Task: estimate the r2SCAN meta-GGA result for tetragonal MgTi4Co5 [P4/mmm].
Answer: G-modulus 85.9 GPa and Young's modulus (Y) 211 GPa

Q: What does r2SCAN meta-GGA give for the (105) surface of BaCr2As2 [I4/mmm]?
A: The work function is 3.24 eV.

Q: What does rev-vdW-DF2 give for orthorhombic Pt2S3 [Pmmn]?
A: The E_form is -0.19 eV atom⁻¹.

Task: estimate the r2SCAN meta-GGA result for tetragonal Th2AlC2 [I4/mmm].
Answer: V/N 18.7 Å3/atom

Q: What does r2SCAN meta-GGA give for the (112) face of TiNiSi-type MnCoSi?
A: The surface energy is 2.07 J/m^2.

Task: estimate the r2SCAN+D4 result for rhombohedral Sb8Te3 [R-3m].
Answer: mass per unit volume 6.44 g cm⁻³, energy relative to competing phases 6 meV/atom and density of states at the Fermi energy 0.05 per eV per atom

Task: estimate the r2SCAN meta-GGA result for Th6Mn23-type Lu6Fe23 [Fm-3m].
Answer: mass per unit volume 9.12 g cm⁻³, energy relative to competing phases -35 meV/atom, cohesive energy (E_coh) 4.67 eV atom⁻¹ and density of states at the Fermi energy 0.33 per eV per atom

Q: What does HSE06 hybrid DFT give for orthorhombic Sr3Al2N4 [Pnna]?
A: The calculated minimum vertical gap between the valence and conduction bands is 3.08 eV.

Task: estimate the DFT (PBEsol) result for tetragonal DyCr2Si2C [P4/mmm] (remark: 4f moments left out; the magnetic order is undecided).
Answer: net magnetization 0.16 μB/atom

Task: estimate the r2SCAN+rVV10 result for monoclinic AgAl(SO4)2 [C2/m].
Answer: net magnetization 0.00 μB/atom

Q: What does AFQMC on the volume (with the RPA's size correction) give for trigonal GaGeO3 [P-31m]?
A: The bulk modulus K calculated with AFQMC is 137.8 GPa, the AFQMC equilibrium volume is 12.42 Å3/atom and the relative change in cell volume on going from DFT to auxiliary-field QMC is -0.1 %.

Task: estimate the r2SCAN meta-GGA result for monoclinic Y2O3 [C2/m].
Answer: mass per unit volume 5.45 g cm⁻³, energy relative to competing phases 34 meV/atom and cohesive energy (E_coh) 7.19 eV atom⁻¹
In the lab, Y2O3 (C2/m) shows a density of 5.41 g/cm³ (monoclinic, theoretical (X-ray) density). In the lab, Y2O3 (Ia-3) shows a cohesive energy of 7.257 eV per atom (heats of formation).

Q: What does r2SCAN meta-GGA give for hexagonal Co2Al5 [P6_3/mmc]?
A: The mass per unit volume is 4.47 g cm⁻³, the energy relative to competing phases is -17 meV/atom, the cohesive energy (E_coh) is 4.32 eV atom⁻¹ and the density of states at the Fermi energy is 0.12 per eV per atom.
In experiments on Co2Al5 (P63/mmc), the density is 4.329 g/cm³ (X-ray).

Q: What does r2SCAN+DMFT at 600 K, paramagnetic give for monoclinic Li2RuO3 [P2_1/m] (double counting: following, bands: r2scan, kelvin: 600)?
A: The Eg (DMFT, paramagnetic) is 0.0 eV, the largest persistent on-site moment along one axis in the paramagnetic DMFT solution is 0.56 μB and the largest equal-time local moment ⟨m_z²⟩^(1/2) from dynamical mean-field theory (DMFT) is 1.58 μB.
When Li2RuO3 (monoclinic dimerized honeycomb (valence bond crystal), P21/m) is measured, the band gap is 0.11 eV (single crystal, 300 K, infrared reflectance with Tauc-Lorentz fit).

Task: estimate the r2SCAN meta-GGA result for monoclinic Al2Se3 [Cc].
Answer: E_form -1.00 eV atom⁻¹
In experiments on it, the formation enthalpy is -566.8 kJ/mol (powder, 298 K, tabulated standard enthalpy of formation).

Q: What does r2SCAN meta-GGA give for orthorhombic Al5As3S3 [Pmm2]?
A: The V/N is 22.9 Å3/atom.